DFT results

SevenNet-l3i5 (machine-learned potential) predicts that Rh2USi2 in Fmmm (under biaxial strain of +0.75% in the (110) plane) has a volume per atom of 16.5 Å³ per atom. When unstrained Rh2USi2 (I4/mmm) is measured, the volume is 16.10 Å³/atom (diffraction).
vdW-DF-cx gives SnHgCu2SSe3 in Cm (uniaxial strain ∥ [001]: -1%) a volume per atom of 24.3 Å³ per atom.
GGA-PBEsol gives MoIrO5 in Amm2 (pressure: 4 GPa) a volume per atom of 12.7 Å³ per atom.
GGA-PBEsol gives CrB-type VB a volume per atom of 8.9 Å³ per atom. Experiment gives it a volume of 9.16 Å³/atom (295 K, diffraction).
LDA predicts that 1T-VS2 (pressure: 3 GPa) has a volume per atom of 14.9 Å³ per atom.
MS-PBEl predicts that InFeMnV in F-43m (remark: doubtful) has a volume per atom of 15.2 Å³ per atom.
PET-OMAD-S (machine-learned potential) predicts that MoWO5 in Amm2 (pressure: 2 GPa) has a volume per atom of 13.0 Å³ per atom.
GGA-PBEsol predicts that wurtzite LiBr (pressure: 4.5 GPa) has a volume per atom of 21.0 Å³ per atom. When LiBr (Fm-3m) at ambient pressure is measured, the volume is 20.81 Å³/atom (diffraction).
LDA predicts that HfSe3 in Cmcm has a volume per atom of 22.3 Å³ per atom.
GGA-PBEsol gives Al2B3P4As in R3m a volume per atom of 15.3 Å³ per atom.
GGA-PBEsol predicts that MnNi2 in Immm (remark: not the ground state) has a volume per atom of 10.5 Å³ per atom.
PET-OMAD-S (machine-learned potential) gives MoAs2 in C2/m (+3.6% biaxial strain in the (001) plane) a volume per atom of 17.3 Å³ per atom. In the lab, unstrained MoAs2 (C2) shows a volume of 16.77 Å³/atom (diffraction).